Computed values

In2SiO5 (space group Pnma, no. 62); SevenNet-0 (machine-learned potential); ΔEf: -2.03 eV atom⁻¹
ZnCdTe2 (space group P3m1, no. 156), uniaxial strain ∥ [11-20]: -1.5%; PET-OMat-S (machine-learned potential); V/N: 32.7 Å³/atom
CsCl-type NiSi; SCAN; average DOS within approximately ±0.2 eV of the Fermi level: 0.259 states/eV per atom; average Fermi velocity: 6.978 10⁵ m/s
2H-AlN, shear strain of +3.6% between the [0001] and [11-20] directions; GGA-PBEsol; CBM effective mass: 0.35 m_e
Hg2H (space group P-3m1, no. 164), at the lattice parameters of Ag2H; r²SCAN; calculated E_gap: 0.00 eV
CoFe (space group C2/m, no. 12); EAM (force field); V/N: 11.4 Å³/atom [experiment: CoFe (Pm-3m): volume = 11.66 Å³/atom (diffraction)]
Ca3Pb3Nb4S16 (space group C2/m, no. 12); GGA-PBEsol; calculated Eg^dir: 1.481 eV
CuAl5 (space group R-3c); r²SCAN+rVV10 (remark: doubtful: it includes the strain energy of another functional's geometry); ΔEf: 0.03 eV atom⁻¹
CoPt2Ni (space group I-4m2, no. 119); WC; total magnetic moment per atom: 0.80 μB per atom
CuBrCl, two-dimensional structure; GGA-PBE; total magnetic moment per atom: 0.00 μB per atom
InAlAsBi (space group P3m1, no. 156), at the lattice parameters of InAlAsSb; DFT-LDA; lowest Γ-point phonon frequency excluding acoustic modes (imaginary reported as negative): 13.39 1/cm
Ga2PSb (space group P3m1, no. 156); r²SCAN (remark: without LO-TO splitting); top zone-centre optical mode: 347 1/cm
RbCuVN2 (space group P-4m2, no. 115); SevenNet-0 (machine-learned potential); lowest Γ-point phonon frequency excluding acoustic modes (imaginary reported as negative): -138.7 1/cm
Zn4SSe2Te (space group P3m1, no. 156); PET-OMAD-S (machine-learned potential); Voigt–Reuss–Hill shear modulus: 26.33 GPa; isotropic Young's modulus in the Voigt–Reuss–Hill (VRH) scheme: 68.94 GPa; second-order elastic constant C11: 97.38 GPa; second-order elastic constant C12: 45.23 GPa; second-order elastic constant C13: 34.99 GPa; second-order elastic constant C33: 116.5 GPa
InGaN2 (space group Cm); HSE06@PBE; calculated E_gap: 1.32 eV [experiment: In0.5Ga0.5N (alloy, wurtzite, P63mc): band gap = 1.75 eV (film, 295 K, optical absorption)]
ZnSiN2 (space group P-6m2, no. 187); rVV10; V/N: 12.3 Å³/atom